crystal  symmetry  system  functional  remark  result  experiment
Hf2 Nb1 S8 Zr1  P3̄m1, trigonal  (0001)-plane biaxial strain: -1%  PBE+D3(BJ)  -  mean atomic volume 20.4 Å3/atom  -
Sr2HfRuO6  P4/mbm  -  DFT (r2SCAN)  -  density of states N(E) averaged over approximately EF ± 0.4 eV 0.372 states/eV per atom  -
WSTe  P-6m2  -  LDA (VWN)  doubtful: the gap is so narrow that the bands may be crossed or inverted  calculated energy band gap 0.03 eV  -
Cr3 Li1 O8  Pnnm, orthorhombic  (001)-layered antiferromagnetic order  DFT (r2SCAN)  -  calculated energy band gap 1.42 eV  -
β-Ge₃N₄  -  -  HSE06@PBE  -  calculated smallest direct gap 3.298 eV  -
YNiSb  F-43m  -  PET-OMat-S (machine-learned potential)  -  mean atomic volume 21.4 Å3/atom  volume = 20.96 Å³/atom (diffraction)
WTe2  -  sheet, +1.5% biaxial strain in its plane  DFT-LDA  -  electron effective mass m* 0.29 m0  -
O4 Si1 Zr1  Cmmm, orthorhombic  -  DFT (PBE)  -  calculated energy band gap 1.47 eV  O4 Si1 Zr1 (body-centred tetragonal, I41/amd): band gap = 6.5 eV (approximate experimental value)